Calculated properties

A free-standing 2D crystal of BiSbSeTe2 was studied in r2SCAN (remark: doubtful), where its electron affinity equals 4.41 eV.

Within PET-OMat-S (machine-learned potential), calcium fluoride in No. 62 (-2% [010] uniaxial strain) is found to have a volume of 12.8 Å³ per atom. Experiment gives unstrained CaF2 (Fm-3m) a volume of 13.59 Å³/atom (298 K, diffraction).

Within PET-MAD-S 1.6 (machine-learned potential), Sc3YBN5 in No. 160 is found to have a formation energy of -1.30 eV per atom.

Within LAK, the sodium lithium zinc sulfide Na3LiZn2S4 in No. 44 (+0.8% [100] uniaxial strain) is found to have a calculated smallest direct gap of 2.483 eV.

Within PBEsol, intermetallic AgCu2Sn in No. 38 ((100) in-plane biaxial strain of -0.75%) (remark: doubtful) is found to have a strain normal to the (100) plane of 0.804 %.

Within MACE-MPA-0 (machine-learned potential), molybdenum mononitride in No. 194 is found to have a formation energy of -0.40 eV per atom. In experiments on MoN (phase not stated), the formation enthalpy is -70 kJ/mol.

Within PBEsol, a free-standing 2D crystal of BiSb3Te6 (remark: doubtful) is found to have a hole mass (harmonic mean over directions) of 0.611 m_e.

Within PET-OMat-S (machine-learned potential), CoNi7SiGe7 in No. 8 ((100) in-plane biaxial strain of +0.75%) is found to have an energy relative to the unstrained cell of 0.558 meV/atom and a mean in-plane stress, positive in tension of 0.855 GPa.

Within LDA, Ge2Ga2O5 in P-3m1 is found to have a mean electron effective mass of 0.19 electron masses.

Within PBEsol, Li3In2CoO6 in C2/m (remark: doubtful) is found to have a hole mass (harmonic mean over directions) of 4.827 m_e.

Within LDA, the calcium titanium niobium selenide Ca2TiNbSe6 in No. 164 is found to have a density of states at the Fermi level of 0.219 states/eV per atom.

Within PBE+D3(BJ)-ATM, cubic gallium nitride ((001) in-plane biaxial strain of -1.2%) is found to have a lowest optical phonon at the zone centre (negative if imaginary) of 536.5 cm⁻¹ and a mean electronic relative permittivity of 5.957. When unstrained GaN (zinc blende, F-43m) is measured, the electronic permittivity is 5.35 (single crystal, 300 K).